DFT results

rhombohedral Cd5S3Se2 (space group #160), neutral vacant S site (site 1 of 3), supercell size: 30 atoms, reference: pure elements by PBE+D4 (remark: doubtful: it includes the strain energy of another functional's geometry) → formation energy 3.0 eV
Ge2Sn4S3Se3 (space group P2/m) by DFT (PBE) → mean atomic volume 25 Å3/atom
rock-salt RbCl (space group Fm-3m) by PET-OMat-S+D3(BJ) (machine-learned potential) → mean atomic volume 36 Å3/atom [observed: volume = 35.60 Å³/atom (diffraction)]
half-Heusler MgNiBi (space group F-43m), (110) surface, 11.1 Å film by DFT (r2SCAN) (remark: doubtful: it includes the strain energy of another functional's geometry) → surface formation energy 0.9 J m-2
rhombohedral Si2GeSn(11-20) slab (space group #160), H-terminated 8.2 Å slab by DFT-LDA → theoretical band-gap energy 1.1 eV
orthorhombic GeSe, two-dimensional structure, thickness of 3 layers by rev-vdW-DF2 → electron affinity (EA) 3.8 eV [observed: GeSe (Pnma): electron affinity = 4.27 eV (ionisation energy less the band gap)]
orthorhombic TaNaO3 (space group #62) by DFT (PBE) → theoretical lowest direct bandgap 2.619 eV [observed: band gap = 4.1 eV (orthorhombic, direct)]
alpha-cristobalite SiO2(100) slab, 7.5 Å slab by HSE06@PBE → theoretical band-gap energy 7.6 eV [observed: bulk SiO2 (amorphous): band gap = 9.3 eV (photoconductivity)]
CoPtSi4 (space group P4/mmm), (101) surface, 12.8 Å film by DFT (PBEsol) → DOS within ~0.2 eV of EF 0.266 states/eV per atom
ScInO3 (space group R-3), (0001) surface, 9.6 Å film by DFT (PBEsol) → valence band maximum below the vacuum level 6.5 eV
hexagonal Ge3Si3N8 (space group #174), neutral antisite Si on the N sublattice (next to 2 Ge and 1 Si), supercell size: 28 atoms, reference: pure elements by MACE-MPA-0 (machine-learned potential) → formation energy 5.1 eV
orthorhombic PtIrGe2(100) slab (space group #31), 9.1 Å slab by DFT (PBEsol) → DOS within ~0.2 eV of EF 0.512 states/eV per atom
hexagonal AlHf(11-20) slab (space group #187), 7.7 Å slab by DFT (PBE) → surface formation energy 1.4 J m-2
chalcopyrite SnZnAs2(110) slab, 4.1 Å slab by DFT (PBEsol) → electron affinity (EA) 4.3 eV
BiTeI (space group P3m1), sheet, 2 layers by PET-OMat-S+D3(BJ) (machine-learned potential) → cleavage energy Ecl 0.3 J m-2
Al2CuIr, (110)-cut slab, thickness ~8 Å, Ti replacing the outermost Al atoms by DFT (PBEsol) → net magnetic moment μ 0.0 μB/atom
ZrSeTe (space group P3m1), sheet, 3 layers by r²SCAN+D3(BJ) → cleavage energy Ecl 0.4 J m-2
Co (space group Fm-3m) by DFT-LDA → mean atomic volume 10 Å3/atom [observed: volume = 11.13 Å³/atom (diffraction)]
rhombohedral Ti2CN (space group #166) by DFT-LDA → DOS within ~0.4 eV of EF 0.324 states/eV per atom
orthorhombic Mg3SSeTe(100) slab (space group #44), 4.3 Å slab by PBE+D3(BJ) (remark: doubtful: the cells may differ in a second way, such as a distortion that only some of them made, so their differences needn't come from the stated change) → valence band maximum below the vacuum level 5.4 eV
monoclinic ZrHfS4 (space group #10), two-dimensional structure, number of layers: 1 by DFT (PBE) → electron affinity (EA) 5.3 eV
baddeleyite-type TaNO(010) slab, 5.0 Å slab by DFT (PBEsol) → electron affinity (EA) 2.6 eV
HgSO4, Ga substituting for Hg in a sheet, 1 in 4 by MS2 (remark: doubtful) → valence band maximum below the vacuum level 6.5 eV
rhombohedral Cd8Se4Te3S (space group #160) by DFT (PBE) (remark: doubtful: the gap is so narrow that the bands may be inverted) → electron effective mass m* 0.04 m_e
monoclinic AgAuNi2 (space group #12) by EAM (force field) → G_Hill 36.64 GPa, Young's modulus (Voigt–Reuss–Hill average) 100.9 GPa, ν (Hill average) 0.377, polycrystalline longitudinal elastic wave velocity vl 3.904 km/s, aggregate shear-wave velocity VS 1.736 km/s, elastic-constant Debye temperature TD 239.6 K
LaRhIn5 (space group P4/mmm), Cd substituting for In (12-fold site), 1 in 20 by DFT (PBEsol) → DOS within ~0.4 eV of EF 0.351 states/eV per atom
rock-salt ZrN by DFT (r2SCAN) → a 4.588 Å, ρ_calc 7.238 g cm⁻³, average distance from each atom to its closest neighbor 2.294 Å, mean Zr–neighbor distance (6 nearest neighbors) 2.294 Å [observed: a = 4.6 Å (fcc), density = 7.3 g/cm³ (B1, X-ray)]
trigonal ZnMgO2(11-20) slab (space group #156), 4.9 Å slab by DFT (PBEsol) → surface formation energy 1.3 J m-2
tetragonal ZnHgTe2 (space group #115), substitutional Bi on the Te site, 25% Bi doping by WC → theoretical HOMO-LUMO energy gap ΔEHL 0.000 eV
tetragonal AlTa (space group #123) by DFT (PBEsol) → DOS within ~0.4 eV of EF 0.431 states/eV per atom
cubic Al2PdLi (space group #225), substitutional Ni on the Pd site, 12.5% Ni doping by DFT (PBEsol) (remark: doubtful) → DOS within ~0.4 eV of EF 0.220 states/eV per atom
orthorhombic Pb2RbCsCl3IBr2 (space group #25) by DFT (r2SCAN) → mean atomic volume 41 Å3/atom